First-principles data

When Cd3MgO7Zn3 in No. 8 (+1.6% uniaxial strain along [001], other dimensions held) is calculated with DFT-PBE, the CBM effective mass is 0.09 mₑ. When ZnSiN2 in P3m1 is calculated with DFT-PBE, the cell parameter a is 3.076 angstrom, the unit-cell parameter c is 5.266 angstrom, the crystal density is 4.675 g/cm^3, the average nearest-neighbor distance ⟨dNN⟩ is 1.795 angstrom, the shortest N–neighbor distance in the first coordination shell is 1.664 angstrom and the distance from nitrogen to the furthest atom in its first coordination sphere is 2.118 angstrom. When a sheet of GaSbSe3 is calculated with rev-vdW-DF2, the calculated lowest direct bandgap is 1.156 eV. We ran revPBE on CCa4I2Se in No. 12 and found that its CBM effective mass is 0.50 mₑ. When AsCa3Sb in No. 25 (-1% biaxial strain in the (001) plane) is calculated with LAK, the elastic strain energy is 1.628 meV/atom and the mean in-plane normal stress in the tension-positive convention is -0.736 GPa. When C8HfSi7 in No. 6 is calculated with TPSS, the CBM effective mass is 0.42 mₑ. We ran DFT-r2SCAN on HfP2S6 in Fdd2 and found that its mh* (harmonic average over directions) is 1.623 mₑ. Experiment gives CuBiSe2 (phase not stated) a formation enthalpy of -105.9 kJ/mol (298 K, EMF). We ran DFT-PBEsol on CuBiSe2 in R3m (remark: doubtful: it includes the strain energy of another functional's geometry) and found that its formation energy is -0.06 eV atom⁻¹. When HgLi6O4 in No. 137 is calculated with SCAN, the CBM effective mass is 0.58 mₑ. We ran PET-OMat-S (machine-learned potential) on N7Sc6Y in No. 166 (-1.5% biaxial strain in the (0001) plane, other dimensions held) and found that its elastic strain energy is 8.266 meV/atom and its mean in-plane normal stress in the tension-positive convention is -7.594 GPa. When ordered NbWAs1.5P2.5 in No. 8 (-1% uniaxial strain along [010]) is calculated with DFT-PBEsol, the elastic strain energy is 1.212 meV/atom and the σ (uniaxial, tension positive) is -2.471 GPa. We ran PBE+D3(BJ) on ordered FeS0.25Te0.75 in No. 99 and found that its calculated energy gap is 0.00 eV. We ran SevenNet-l3i5 (machine-learned potential) on CoNiGeSi in P21 (+0.8% biaxial strain in the (001) plane) and found that its average volume per atom is 12.0 A^3/atom. We ran r²SCANh on vacancy-ordered double perovskite cesium tellurium chloride (at 3 GPa) and found that its calculated lowest direct bandgap is 3.434 eV. We ran WC on a 2D slab of Hf3S4Se2 (-1.5% biaxial strain in its plane) and found that its mh* (harmonic average over directions) is 0.202 mₑ. When CCrMo in No. 156 is calculated with SevenNet-l3i5 (machine-learned potential), the C44 is 74.87 GPa, the ν_VRH is 0.374, the vL (polycrystal) is 6.925 km/s, the transverse acoustic velocity vT in polycrystalline form is 3.107 km/s and the θD from the mean sound velocity is 463.3 K. When AlAu2 in No. 194 is calculated with DFT (LDA), the electronic density of states near the Fermi level (within about 0.2 eV) is 0.229 states/eV per atom. When HfSSe in No. 156 is calculated with PBE+D3(BJ), the bulk modulus B is 38 GPa. When RbBr (Fm-3m) is measured, the static permittivity is 4.86 (298 K). When rock-salt rubidium bromide in No. 225 is calculated with DFT-PBEsol, the ε(0) is 5.3. When a 2D slab of ordered Hf0.5Zr0.5Se2 (+3% uniaxial strain along a shortest lattice vector, other dimensions held) is calculated with DFT-PBEsol, the average nearest-neighbor distance ⟨dNN⟩ is 2.662 angstrom, the thickness excluding van der Waals radii is 3.103 angstrom, the shortest Hf–neighbor distance in the first coordination shell is 2.653 angstrom and the distance from hafnium to the furthest atom in its first coordination sphere is 2.680 angstrom. When ScB5N6 in P-6m2 is calculated with PBE+D3(BJ), the average volume per atom is 10.2 A^3/atom. When Br6CeLa in No. 174 (+1% uniaxial strain along [11-20]) is calculated with DFT-PBE, the magnetization M is 0.12 μ_B/atom. When ordered In0.25Ga0.375Al0.375N in No. 6 is calculated with PET-OMAD-S (machine-learned potential), the modulus of rigidity (Hill average) is 85.68 GPa and the aggregate Young's modulus Y (VRH) is 220.3 GPa. We ran GFN1-xTB (tight binding) on Nb7V in No. 10 (+2.4% uniaxial strain along [010]) and found that its average volume per atom is 17.8 A^3/atom. We ran AM05 on CoNb in No. 221 (-0.5% uniaxial strain along [111]) and found that its magnetization M is 0.00 μ_B/atom. We ran DFT-PBE on BC2N in No. 17 (at 4 GPa) and found that its lowest Γ-point phonon frequency excluding acoustic modes (imaginary reported as negative) is 690.4 cm-1 and its mean clamped-ion dielectric constant is 5.635. We ran Stillinger-Weber (force field) on ordered ZnS0.75Te0.25 in No. 156 and found that its bulk modulus B is 107 GPa. When Ge2PbSn in No. 160 is calculated with SCAN, the electronic density of states near the Fermi level (within about 0.2 eV) is 0.125 states/eV per atom. In the lab, HfSiO4 (phase not stated) shows an electronic permittivity of 3.8. When hafnium silicate (HfSiO4) in No. 216 is calculated with DFT-PBE, the lowest Γ-point phonon frequency excluding acoustic modes (imaginary reported as negative) is 52.19 cm-1, the mean clamped-ion dielectric constant is 2.233, the directionally averaged long-wavelength refractive index is 1.494 and the birefringence Δn (ne − no) is 0.000. When antimony trichloride (SbCl3) in No. 148 (at 1 GPa) is calculated with GW (G0W0@PBE), the calculated energy gap is 4.98 eV. We ran GFN1-xTB (tight binding) on GeSi2N4 in Imma (+1.6% biaxial strain in the (001) plane) and found that its CBM effective mass is 0.36 mₑ. When Pb2Se3Sn (alloy, Fm-3m) is measured, the band gap is 0.1 eV (film, doped, 2 K, infrared Landau-level magneto-spectroscopy). When Pb2Se3Sn in No. 47 is calculated with SCAN, the calculated energy gap is 0.00 eV.